ordered Zr$_{0.5}$Ti$_{0.5}$O$_2$ [P2$_1$2$_1$2, No. 18], (010) face, 7.7 Å thick film by PBEsol → E$_{vac}$ − E$_{CBM}$ 3.7 eV
ScInAl$_2$N$_4$ [I$\bar{4}$, No. 82], Al-site Cd ($\mathrm{Cd_{Al}}$) (site 1 of 2), 25% Cd doping, -1% biaxial strain in the (001) plane by rSCAN → total magnetic moment per cell 1 μB, maximum local spin moment 0.162 μB
Hf$_3$GeSi$_4$O$_{16}$ [P1, No. 1] by r²SCAN (remark: doubtful: the cell and its end members may not have kept one structure) → enthalpy of mixing ΔH$_{mix}$ from the P21 end members HfSiO$_4$ and GeSiO$_4$ -14.68 meV atom⁻¹
TiSiO$_4$ [I4$_1$md, No. 109] by LDA (remark: doubtful: it includes the strain energy of another functional's geometry) → heat of formation -3.1 eV per atom
Fe$_3$Co, (010)-oriented film, ≈8-Å-thick layer, film plane {110} in the underlying cubic frame, outermost Co exchanged for Cu by LDA → E$_{vac}$ − E$_F$ 4.8 eV
alpha-GeSe [Pnma], sheet, 2 layers by PBE → E$_{vac}$ − E$_{CBM}$ 3.5 eV [observed: GeSe (Pnma): electron affinity = 4.27 eV (ionisation energy less the band gap)]
IrCoGeSi [P2$_1$, No. 4], (100) face, 18.8 Å thick film by r²SCAN → E$_{vac}$ − E$_F$ 4.6 eV
Mg$_4$AlSb [R$\bar{3}$m, No. 166] by PBE (remark: doubtful) → electronic density of states near the Fermi level (within about 0.4 eV) 0.214 states/eV per atom
Cs$_3$NbO$_8$ [I$\bar{4}$2m, No. 121], neutral Cs vacancy ($\mathrm{V_{Cs}}$) (12-fold site), 48-atom supercell, elemental reference states by PBEsol → defect formation energy 3.8 eV
InGa2Sb3 [I-4m2], neutral Ga vacancy, 30-atom cell, from the pure elements by WC (remark: doubtful: it includes the strain energy of another functional's geometry) → defect formation energy 1.9 eV
PbZnSeTe [R3m, No. 160] by PBE+D3(BJ) → length of lattice vector a 4.257 Å, lattice parameter c 23.87 Å, mass per unit volume 6.374 g cm⁻³, mean nearest-neighbor separation 2.692 Å, average layer-to-layer distance 7.955 Å
hcp Zn [P6$_3$/mmc, No. 194], neutral O interstitial ($\mathrm{O_{i}}$), 36-atom supercell, elemental reference states by SevenNet-0 (machine-learned potential) → defect formation energy -0.7 eV
MgAgAs-type LuNiSb, (110) face, 4.4 Å thick film by HSE06 → E$_{vac}$ − E$_{CBM}$ 3.0 eV
Bi$_2$Pd [I4/mmm, No. 139], (001) biaxial strain, ε$_∥$ = -1.2% by PBE+D3(BJ) → length of lattice vector a 3.334 Å, lattice parameter c 12.87 Å [observed: unstrained Bi2Pd (tetragonal beta phase, I4/mmm): a = 3.369, c = 12.98 Å (single crystal, X-ray diffraction)]
ordered GaP$_{0.4}$As$_{0.6}$ [R3m, No. 160], (11$\bar{2}$0) face, 7.9 Å thick film by MACE-MPA-0 (machine-learned potential) → specific surface energy 0.6 J/m2
HfVSi [P4/nmm, No. 129], Si-site Ge ($\mathrm{Ge_{Si}}$), 1 of 8 replaced by LDA → electronic density of states near the Fermi level (within about 0.4 eV) 0.488 states/eV per atom
cubic BaSnO3 [Pm-3m] by PBE+D3(BJ) → average volume per atom 15 Å^3/atom [observed: volume = 13.87 Å³/atom (diffraction)]
In2Ga2SSe3 [P3m1], As substituting for Se (site 2 of 3), 8.33% As by LDA (remark: doubtful: the moment doesn't fit the electron count, so bands are partly filled on this k-mesh) → computed E$_{LUMO}$ − E$_{HOMO}$ 0.000 eV
ordered PbSe$_{0.5}$Te$_{0.5}$ [Pm, No. 6], Pb-site Au ($\mathrm{Au_{Pb}}$) (site 1 of 6), 1 of 12 replaced by r²SCAN → length of lattice vector a 7.794 Å, lattice parameter b 4.446 Å, lattice parameter c 10.94 Å, ⟨d⟩ from the doped site to its 6 NNs 2.976 Å, relative variation of the volume per atom -2.021 %
TiNbRu$_4$Al$_2$ [R$\bar{3}$m, No. 166] by PET-MAD-S 1.6 (machine-learned potential) → average volume per atom 14 Å^3/atom
AuCuAl2 [P21/m] by PBEsol → electronic density of states near the Fermi level (within about 0.2 eV) 0.232 states/eV per atom
BaSi$_2$ [P6/mmm, No. 191] by SCAN → electronic density of states near the Fermi level (within about 0.2 eV) 0.554 states/eV per atom
C54 TiSi$_2$, (001) face, 12.7 Å thick film by r²SCAN → specific surface energy 2.0 J/m2
villiaumite (NaF), (001) face, 4.7 Å thick film by HSE06@PBE → computed lowest direct band-gap energy E$_{dir}$ 7.540 eV [observed: bulk NaF (Fm-3m): band gap = 11.5 eV (approximate value)]